Simulation summary

HSE run on Cu2MgCl4 [I-42m, No. 121] finished: atomic volume = 23.4 Å³/atom
PET-OMat-S (machine-learned potential) run on V2Al5Fe [Cmmm, No. 65] finished: atomic volume = 14.3 Å³/atom
BEEF-vdW run on ZnGa2GeO6 [P-3m1, No. 164] finished: atomic volume = 12.1 Å³/atom
HSE run on Ag2HfWO6 [Fm-3m, No. 225] finished: atomic volume = 12.5 Å³/atom
MACE-MPA-0 (machine-learned potential) run on TiWAl6 [C2/m, No. 12], uniaxial [100] strain of -1% finished: atomic volume = 14.8 Å³/atom
HSE run on Hf5ZrZn2O2 [Amm2] finished: atomic volume = 16.4 Å³/atom
r²SCAN run on Ruddlesden-Popper distrontium stannate [I4/mmm, No. 139], pressurized to 3 GPa finished: atomic volume = 14.6 Å³/atom
PET-OMAD-S (machine-learned potential) run on BaYCuTe3 [Cmcm, No. 63] finished: atomic volume = 30.0 Å³/atom [measured: volume = 30.44 Å³/atom (diffraction)]
GGA-PBEsol run on orthorhombic nickel monogermanide, biaxially strained by +2% in the (001) plane finished: atomic volume = 13.3 Å³/atom [measured: unstrained NiGe (Pnma): volume = 13.40 Å³/atom (diffraction)]
HISS run on A15 V3Co, biaxially strained by +2% in the (110) plane finished: atomic volume = 12.2 Å³/atom
rigid-ion Morse (force field) run on tetragonal CaTiO3 [I4/mcm] finished: atomic volume = 11.3 Å³/atom [measured: volume = 11.76 Å³/atom (298 K, diffraction)]
PET-OMat-S (machine-learned potential) run on Cr5NiSe8 [P2/m, No. 10] finished: atomic volume = 19.2 Å³/atom
r²SCAN run on Sr3RuFe2O9 [P-3m1], +1% biaxial strain in the (11-20) plane finished: atomic volume = 12.0 Å³/atom
r²SCAN run on Cu3Pt3NiSn [Amm2] finished: atomic volume = 14.0 Å³/atom
PET-OMat-S (machine-learned potential) run on Cr2Fe [P-3m1, No. 164] finished: atomic volume = 11.4 Å³/atom
PET-MAD-S 1.6 (machine-learned potential) run on HfTaNbWSi2 [Amm2, No. 38] finished: atomic volume = 16.1 Å³/atom